How well do first-principles methods describe BaAl2Si2O8 (P-3)?

Lattice constant c. In the lab it is 7.84 Å (X-ray diffraction). Calculations give 7.84 Å with DFT (PBEsol), 7.867 Å with hybrid DFT (HSE06) and 7.814 Å with DFT (r2SCAN).

Lattice constant a. Measurements give 5.25 Å (X-ray diffraction). Calculations give 5.301 Å with DFT (r2SCAN), 5.292 Å with hybrid DFT (HSE06) and 5.294 Å with DFT (PBEsol).